Computed values

At the r2SCAN and r2SCAN+rVV10 level, MgAl₂Te₄ (space group I4̄2m, tetragonal) shows a refractive indices for light polarised (across c) of 2.554 and a refractive indices for light polarised (along c) of 2.478. At the r2SCAN level, molybdenum(IV) telluride (space group P6̄m2, hexagonal) shows a refractive indices for light polarised (across c) of 4.325 and a refractive indices for light polarised (along c) of 2.850. Measurements on MoTe2 (2H, P63/mmc) find a refractive index of 4.84 (at 1550 nm, in the basal plane, spectroscopic ellipsometry) and a refractive index of 3.3 (at 1550 nm, along c, spectroscopic ellipsometry). At the r2SCAN level, LaAg2BiO2S2 (space group P4mm) shows a refractive indices for light polarised (across c) of 2.839 and a refractive indices for light polarised (along c) of 2.713. At the r2SCAN and r2SCAN+rVV10 level, CuAlCl4 (space group Pna21) shows a refractive indices for light polarised (along a) of 1.746, a refractive indices for light polarised (along b) of 1.711 and a refractive indices for light polarised (along c) of 1.747. According to r2SCAN, ordered Mg₀.₅Cd₀.₅S (space group P4̄m2, tetragonal) has a refractive indices for light polarised (across c) of 2.128 and a refractive indices for light polarised (along c) of 2.119. According to r2SCAN, HfNb(PO4)3 (space group R3c) has a refractive indices for light polarised (across c) of 1.768 and a refractive indices for light polarised (along c) of 1.735. According to r2SCAN and r2SCAN+rVV10, MgZnTe2 (space group I-42d) has a refractive indices for light polarised (across c) of 2.488 and a refractive indices for light polarised (along c) of 2.501. According to r2SCAN and r2SCAN+rVV10, ordered Mg₀.₅Cd₀.₅Te (space group R3m, rhombohedral) has a refractive indices for light polarised (across c) of 2.473 and a refractive indices for light polarised (along c) of 2.451.